DFT results

lithium hexafluoromanganate(IV) (P-31m, trigonal) by HSE03 -> maximum spin magnetic moment on a single atom 2.868 μ_B
Zn<sub>2</sub>Cd<sub>3</sub>Sn<sub>3</sub>O<sub>8</sub> (P4mm, tetragonal), pressurized to 3 GPa by PBE+D3(BJ) -> lattice parameter along the a axis 3.952 Å, c lattice constant 14.68 Å, calculated density 6.899 g/cm³, ⟨d<sub>NN</sub>⟩ 2.147 Å, shortest center-to-vertex distance in the Sn coordination polyhedron 2.189 Å, first-shell Sn bond distance (max.) 2.337 Å
Li<sub>2</sub>BiNbO<sub>6</sub> (R-3, rhombohedral) by LDA (VWN) -> average electron effective mass 0.77 m₀
BiSbS<sub>4</sub> (P-6m2, hexagonal) by DFT-r2SCAN (remark: doubtful: it includes the strain energy of another functional's geometry) -> ΔH<sub>f</sub> 0.1 eV/atom
WMo (Imma, orthorhombic), -2.4% [010] uniaxial strain by PET-MAD-S 1.6 (machine-learned potential) -> average volume per atom 16 Å3/atom
Co<sub>2</sub>NiPt (I4/mmm, tetragonal) by SevenNet-0 (machine-learned potential) -> compression modulus 201 GPa
TaGe<sub>2</sub>Sb (R3m, rhombohedral), biaxial ε<sub>∥</sub> = +3%, (0001) plane by DFT-r2SCAN -> relative change in the (0001) interplanar spacing -1.584 %
Li4AgF5 (C2/m), +1.5% biaxial strain in the (001) plane, other dimensions held by DFT-PBEsol (remark: doubtful) -> orientationally averaged effective hole mass (harmonic average) 7.672 m₀
AuNiAl<sub>4</sub> (Cccm, orthorhombic) by PET-OMat-S (machine-learned potential) -> ΔH<sub>f</sub> -0.3 eV/atom
TaReS<sub>3</sub>Se (P3m1, trigonal) by PBE+D3(BJ) -> average volume per atom 18 Å3/atom
DyY (P-6m2, hexagonal) by DFT (LDA) -> ΔH<sub>f</sub> 0.0 eV/atom
Cu2NiO3 (P42/mmc), +2.4% uniaxial strain along [110], other dimensions held by AM05 -> calculated energy gap 0.0 eV
Ga<sub>2</sub>TeSe (R3m, rhombohedral), biaxial ε<sub>∥</sub> = +2%, (0001) plane by HSE06@PBE (remark: doubtful: the gap is so narrow that the bands may be crossed or inverted) -> calculated min. direct gap 0.103 eV [experiment: GaTe0.5Se0.5 (alloy, monoclinic, C2/m): band gap = 1.8 eV (nanostructure, photoluminescence)]
CuAu<sub>2</sub>TeS<sub>3</sub>I (Cm, monoclinic) by DFT-PBE -> ΔH<sub>f</sub> 0.0 eV/atom
In2Al3As5 (R3m) by HSEsol -> calculated min. direct gap 1.492 eV
In<sub>5</sub>GaN<sub>6</sub> (P31m, trigonal) by GFN1-xTB (tight binding) -> compression modulus 80 GPa